| crystal | space group | system | method | remark | result | measured |
|---|---|---|---|---|---|---|
| ZrTaCSn | P-3m1 | (10-10) surface, 11.4 Å film | r2SCAN meta-GGA | - | density of electronic states g(E) within roughly 0.2 eV on either side of the Fermi level 0.590 states/eV per atom | - |
| Mg4PdAu2 | R-3m | - | PET-OMAD-S (machine-learned potential) | - | Hill-averaged shear modulus GH 31.70 GPa; E_VRH 83.02 GPa; elastic constant C11 119.6 GPa; elastic constant C12 59.46 GPa; elastic constant C13 46.68 GPa; elastic constant C33 110.8 GPa | - |
| Ti4Pt5Zn(101) | P4/mmm | slab thickness = 11.1 Å | r2SCAN meta-GGA | - | E_vac − EF 4.18 eV | - |
| Sc2CoSnO6 | R3 | substitutional P impurity at the O site (site 1 of 2), 1 out of 24 | r2SCAN+rVV10 | - | total spin magnetic moment of the cell 11 Bohr magnetons; highest spin moment of any atom 2.621 Bohr magnetons | - |
| Na5AuBr4 | C2/m | - | SOGGA | - | theoretical bandgap 2.86 eV | - |
| bismuth(III) selenide | R-3c | - | HSEsol | - | theoretical bandgap 1.15 eV | Bi2Se3 (tetradymite, R-3m): band gap 0.27 eV (298 K) |
| uranyl difluoride | R-3m | - | r2SCAN+D3(BJ) | - | average volume per atom 15.7 A^3/atom | volume 16.03 Å³/atom (diffraction) |
| Mg2ZnO3 | Ama2 | neutral O vacancy (site 1 of 3), 24-atom cell, from the pure elements | DFT (PBEsol) | - | defect formation enthalpy ΔHf 4.67 eV | - |
| platinum sesquisulfide | R-3m | - | DFT-LDA | - | density of electronic states g(E) within roughly 0.4 eV on either side of the Fermi level 0.266 states/eV per atom | - |
| La2Zn3Ge | Pmm2 | substitutional Cd impurity at the Zn site (next to 2 Ge and 1 Zn), 1 out of 12 | r2SCAN meta-GGA | - | substitution energy 0.31 eV | - |
| Zr3Ti4NiSi8 | Pm | neutral Ti vacancy (7-fold site), 32-atom cell, from the pure elements | DFT-LDA | doubtful: it includes the strain energy of another functional's geometry | defect formation enthalpy ΔHf 3.59 eV | - |
| PdAuSn4 | P4/mmm | substitutional Cd impurity at the Sn site, Cd doping level: 12.5% | r2SCAN+SOC | - | density of electronic states g(E) within roughly 0.4 eV on either side of the Fermi level 0.367 states/eV per atom | - |